Computed values

| Crystal | Space group | Case | Method | Remark | Result | experiment |
|---|---|---|---|---|---|---|
| La4RhAu3 | Pmm2 | - | r²SCAN | - | shear modulus 17 GPa; Young's modulus 48 GPa | - |
| InSnO2 | R-3m | neutral V_O defect, μ_O at the O-rich limit | r²SCAN | - | defect formation energy 3.85 eV | - |
| Na3Mg2F7 | I4/mmm | - | r²SCAN+rVV10 | - | shear modulus 41 GPa; Young's modulus 102 GPa | - |
| VMn2Al5 | I4/mmm | - | r²SCAN | - | energy of formation -0.30 eV per atom | - |
| α-Mg2V2O7 | P21/c | - | r²SCAN | - | energy of formation -2.78 eV per atom | Mg2V2O7 (triclinic, P-1): formation enthalpy = -2835.9 kJ/mol, or -2.672 eV/atom (298 K) |
| Fe4Ni5 | I4/mmm | neutral V_Ni defect, μ_Ni at the Ni-rich limit | r²SCAN | - | defect formation energy 1.68 eV | - |
| Ga4Te5S | Pmm2 | - | r²SCAN+rVV10 | - | volume 30.0 Å³ per atom | - |
| Sr3Ga2O6 | R-3c | (01-12) surface | r²SCAN | may be polar | surface energy 1.22 J/m² | - |
| CsAg2BiS3 | P21/c | - | r²SCAN+rVV10 | - | elongation of the equilibrium shape 1.24; flatness of the equilibrium shape 1.32; share of the equilibrium shape on its main form of face 35 %; mean surface energy of the equilibrium shape 0.36 J/m²; formation energy of a 5 nm particle -0.513 eV per atom; sphericity of the equilibrium shape 0.89 | - |
| tetragonal Fe3B | I-4 | - | r²SCAN | - | largest atomic moment 2.65 μB; magnetisation 2.16 T; size of the spin polarisation at Fermi level 33 %; lead of parallel spins over the best other order 126 meV per magnetic atom | saturation magnetisation = 1.61 T (tetragonal, 298 K) |
| zabuyelite (Li2CO3) | C2/c | - | HSE | - | volume 9.8 Å³ per atom | volume = 9.74 Å³/atom (diffraction) |
| Th3P2Te | P-3m1 | - | r²SCAN | - | density 8.97 g/cm³; energy above competing phases 21 meV/atom; cohesive energy 6.07 eV/atom; states at Fermi level 0.54 per eV per atom | - |
| Lu2RuAl4Ge2 | I4/mmm | (001) surface | r²SCAN | - | adsorption energy of OH by r2SCAN -1.49 eV; adsorption energy of Cl by r2SCAN -2.18 eV; adsorption energy of Cl less that of OH by r2SCAN -0.691 eV | - |
| SrCuScTe3 | Cmcm | (011) slab | r²SCAN+rVV10 | - | semilocal electron affinity 4.49 eV; semilocal ionisation energy 4.85 eV | - |
| trigonal Mg3As2 | - | (10-12) slab | r²SCAN+rVV10 | - | surface energy 0.75 J/m² | - |
| rock-salt SnTe | Fm-3m | (110) surface | r²SCAN | - | surface energy 0.24 J/m² | - |
| Ba3TaNbO7 | I4mm | - | r²SCAN | - | net moment 0.00 μB per atom | - |
| Tm2TeS2 | Pnma | non-spin-polarized | r²SCAN+rVV10 | - | volume 22.9 Å³ per atom | - |
| CaCu3Ni4V16O48 | C2 | - | HSE | the magnetic order is undecided | largest atomic moment 1.72 μB; magnetisation 0.13 T; lead of parallel spins over the best other order 0.0 meV per magnetic atom | - |
| calcite-type InBO3 | - | - | r²SCAN+rVV10 | - | electrons' distance to the next band at their edge 3.53 eV; holes' least distance to the next band, among the states near their edge 0.20 eV; hole mass in the lightest direction 1.36 mₑ; hole mass in the heaviest direction 3.92 mₑ; distance from the holes' edge to the other spin's 0.00 eV; holes' distance to the next band at their edge 0.56 eV | - |
| Ag2HgSnSe4 | I-42m | - | r²SCAN+rVV10 | - | calculated band gap 0.00 eV | - |
| Ca4ZrN4 | P-1 | - | QSGW | - | least direct gap by QSGW 3.25 eV | - |
| C5N4 | R3c | - | r²SCAN+rVV10 | - | volume 13.8 Å³ per atom | - |
| CdC4N2H10Cl4F6 | C2/c | - | HSE | - | calculated band gap 5.17 eV | - |
| LaZr4N4 | I4/m | - | r²SCAN | - | energy of formation -1.61 eV per atom | - |
| InMoO4 | Cmmm | - | r²SCAN+rVV10 | - | shear modulus 86 GPa; Young's modulus 228 GPa | - |
| AcAl12 | I4/mmm | - | r²SCAN | - | net moment 0.00 μB per atom | - |
| Ca2SnS4 | Pnma | - | HSE | - | calculated least direct gap 3.44 eV | - |
| Ba2CeMnO5 | Imma | - | r²SCAN+U | - | energy of formation -3.04 eV per atom | - |
| WMo2O6 | P42/mnm | - | r²SCAN+U | - | volume 11.9 Å³ per atom | - |
| NdPd3Si2 | Imma | - | r²SCAN | - | bulk modulus 146 GPa | - |
| low-pressure Mg3BN3 | - | - | r²SCAN | - | energy of the cheapest swap of two unlike atoms 2.60 eV | - |